Q: What does HSE06 give for Ti2N2O (P-3m1, No. 164)?
A: The min. optical phonon freq. at Γ (imag. as negative) is 127.8 cm⁻¹.

Q: What does r2SCAN give for ZnIn4As4S (R3m)?
A: The E_form is -0.45 eV atom⁻¹.

Q: What does TM give for lithium cyanide (Pnma, No. 62) (+1.2% shear strain between [001] and [010]) (remark: doubtful)?
A: The directionally averaged hole effective mass (harmonic mean) is 5.245 mₑ.

Task: estimate the r2SCAN result for SrCa2Al4O9 (R32, No. 155).
Answer: directionally averaged hole effective mass (harmonic mean) 1.744 mₑ

Task: estimate the MACE-MPA-0 (machine-learned potential) result for Mg4Sn4TeSSe6 (Cm, No. 8) (remark: without LO-TO splitting).
Answer: ω_max(Γ) 312 cm⁻¹

When Mg2Cu (Fddd) is measured, the volume is 18.22 Å³/atom (diffraction).
Q: What does r2SCAN give for Mg2Cu (P4/mmm, No. 123)?
A: The atomic volume is 19.8 Å3/atom.

Q: What does HSE06+D3(BJ) give for AuS2TaO7 (Cmcm, No. 63) (on the lattice of AgS2TaO7)?
A: The threshold energy for strong absorption (10 per micrometer) is 4.702 eV, the spectral reflectance at 589 nm is 11.62 %, the 589 nm refractive index is 2.034, the imaginary refractive index (589 nm) is 0.000, the 193 nm refractive index is 2.633 and the imaginary refractive index (193 nm) is 0.968.

Q: What does r2SCAN give for PbFe2Cl6 (P-31m, No. 162) (on the lattice of PbMn2Cl6)?
A: The magnetic moment is 0.89 μB/atom.

Task: estimate the PBEsol result for HgCdSTe (R3m, No. 160).
Answer: atomic volume 29.6 Å3/atom

Q: What does PBEsol give for MnFeCo4Ga2 (P4/mmm, No. 123)?
A: The volumetric mass density is 9.023 g/cm3, the average nearest-neighbor distance is 2.436 angstrom, the cell parameter a is 3.988 angstrom, the cell parameter along the c axis is 5.623 angstrom and the avg. NN distance at the Co site (12 neighbors) is 2.564 angstrom.

Task: estimate the HSE06 result for W2TiSe6 (P-6m2) (remark: doubtful: so small a gap may close between the k-points).
Answer: computed band gap 0.09 eV

Q: What does SevenNet-0 (machine-learned potential) give for C2F6Te (P2_1/m, No. 11) (remark: doubtful: it includes the strain energy of another functional's geometry)?
A: The E_form is -1.25 eV atom⁻¹.

Task: estimate the PBEsol result for Zr4B3C (Pm-3m, No. 221).
Answer: spectral reflectance at 589 nm 47.24 % and imaginary refractive index (193 nm) 1.999

Task: estimate the PET-MAD-S 1.6+D3(BJ) (machine-learned potential) result for C8H12 (C2/c, No. 15) (at 2 GPa).
Answer: min. optical phonon freq. at Γ (imag. as negative) 79.03 cm⁻¹

Task: estimate the HISS result for silicon ditelluride (Pa-3, No. 205).
Answer: atomic volume 25.1 Å3/atom

Task: estimate the PBEsol result for ZrHfSi (I4/mmm) (on the lattice of ZrTiSi).
Answer: bulk elastic modulus 195 GPa

Q: What does PET-MAD-S 1.6 (machine-learned potential) give for YCoZn4 (F-43m, No. 216) (at 7.5 GPa)?
A: The atomic volume is 14.3 Å3/atom.

Task: estimate the LDA result for Cu2InBSe4 (Ama2, No. 40).
Answer: computed band gap 0.00 eV

Task: estimate the PBEsol result for Mn3ZnGe2 (P6/mmm, No. 191) (remark: doubtful).
Answer: E_MAE (easy axis > 0) -0.164 meV/atom

Q: What does r2SCAN give for La6CuAgAl6Si4 (P-62m)?
A: The atomic volume is 22.4 Å3/atom.

Task: estimate the r²SCAN+D3(BJ) result for C26H12Se8 (P-1, No. 2) (on the lattice of C26H12S8).
Answer: CBM effective mass 2.25 mₑ

Q: What does LDA give for C16H30Si2 (P-1, No. 2) (at 0.5 GPa) (remark: doubtful)?
A: The CBM effective mass is 6.18 mₑ.

Q: What does WC give for Ca3SeO6 (R-3, No. 148)?
A: The bulk elastic modulus is 113 GPa.

Task: estimate the HSEsol+SOC result for AuCuGaAl (F-43m).
Answer: computed band gap 0.00 eV

Q: What does PBEsol give for La2STeH2 (P-3m1, No. 164)?
A: The C33 is 120.2 GPa, the C44 is 56.04 GPa, the Poisson's ratio (Voigt–Reuss–Hill average) is 0.225, the longitudinal wave speed c_L in a polycrystal is 4.814 km/s, the speed of sound (shear waves, polycrystal) is 2.867 km/s and the elastic Debye temperature θ_D is 351.1 K.

Q: What does PBEsol give for La4BiSbSe2 (P2/m, No. 10)?
A: The E_form is -1.58 eV atom⁻¹.

Q: What does MACE-MPA-0 (machine-learned potential) give for SrCaSn4O10 (P1, No. 1)?
A: The bulk elastic modulus is 117 GPa.

Task: estimate the r2SCAN result for BaPbHfNbO6 (P4/nmm, No. 129).
Answer: E_form -2.96 eV atom⁻¹

Q: What does rVV10 give for Tl4SSe (C2/m) (-1.6% biaxial strain in the (010) plane)?
A: The atomic volume is 31.7 Å3/atom.

Q: What does PET-MAD-S 1.6 (machine-learned potential) give for Cs2SnCl2At2 (I4/mmm)?
A: The atomic volume is 44.0 Å3/atom.

Q: What does MACE-MPA-0 (machine-learned potential) give for TlAs2 (P6/mmm) (remark: without LO-TO splitting)?
A: The ω_max(Γ) is 83 cm⁻¹.

Task: estimate the r²SCAN+D3(BJ) result for Nb2MoS2Se4 (P3m1, No. 156).
Answer: E_form -0.96 eV atom⁻¹